| Formula | Space group | System | Functional | Remark | Result | measured |
|---|---|---|---|---|---|---|
| La2NiZnSi2 | Pmm2 | - | DFT-r2SCAN | - | ρ(300 K) 94.6 μΩ cm | - |
| Ga1 Ir1 Ti1 Zn1 | F-43m, #216 | - | DFT-HSE06 | - | calculated minimum vertical band gap 1.133 eV | - |
| Mg1 Mo1 Pd6 | P4/mmm, #123 | - | DFT-HSE06 | - | mean atomic volume 14.9 Å³/atom | - |
| Ge1 Ni1 | P213, #198 | on the lattice of NiSi | HSE12s | - | electronic density of states near the Fermi level (within about 0.2 eV) 0.209 states/eV per atom | - |
| Lu2 Se3 | R-3c, #167 | - | MS2 | doubtful: it includes the strain energy of another functional's geometry | ΔE_f -1.85 eV/atom | - |
| Au3 Cs1 S2 | P-3m1, #164 | - | DFT-HSE06 | - | mass density 6.641 g/cm3; nearest-neighbor distance averaged over all atoms 2.589 Å; lattice parameter a 6.381 Å; c-axis length 5.587 Å; mean distance between the sulfur site and the 3 closest atoms 2.320 Å | a = 6.192 Å (single crystal, single-crystal diffraction) |
| Ag1 F6 Hf1 Rb1 | P312, #149 | - | PET-MAD-S 1.6 (machine-learned potential) | - | bulk modulus B 25 GPa | - |
| Hf2MoCu | P4/mmm | - | DFT-HSE06 | - | calculated electronic band gap 0.00 eV | - |
| Mg3VO4 | P2/c | -2.4% biaxial strain in the (100) plane | GW (G0W0@r²SCAN) | - | calculated minimum vertical band gap 3.527 eV | - |
| Au3 La4 Zn1 | P4/mmm, #123 | at 8 GPa | DFT-r2SCAN | - | mean atomic volume 24.2 Å³/atom | - |
| Ba1 Cu2 In1 S4 | I222, #23 | - | DFT-PBEsol | without LO-TO splitting | highest-frequency Γ mode without LO–TO splitting 330 cm^-1 | - |
| Al3 C1 Co8 | P422, #89 | - | PET-OMat-S (machine-learned potential) | - | lowest optical-branch frequency at the BZ center (negative for an imaginary mode) 51.37 cm^-1 | - |
| Bi2Se2IBr | Pm | +0.8% uniaxial strain along [001] | r²SCAN+D3(BJ) | - | mean atomic volume 34.1 Å³/atom | - |
| Au1 O4 Sr2 | I4/mmm, #139 | - | DFT-HSE06 | - | mean atomic volume 14.7 Å³/atom | - |
| AgY2AsTe2 | I-4m2 | on the lattice of AgIn2AsTe2 | DFT-HSE06 | - | lowest optical-branch frequency at the BZ center (negative for an imaginary mode) -29.54 cm^-1 | - |
| Ag1 Ca6 Pt1 | Amm2, #38 | +2.25% uniaxial strain along [010], other dimensions held | DFT-PBEsol | - | lowest optical-branch frequency at the BZ center (negative for an imaginary mode) 55.58 cm^-1 | - |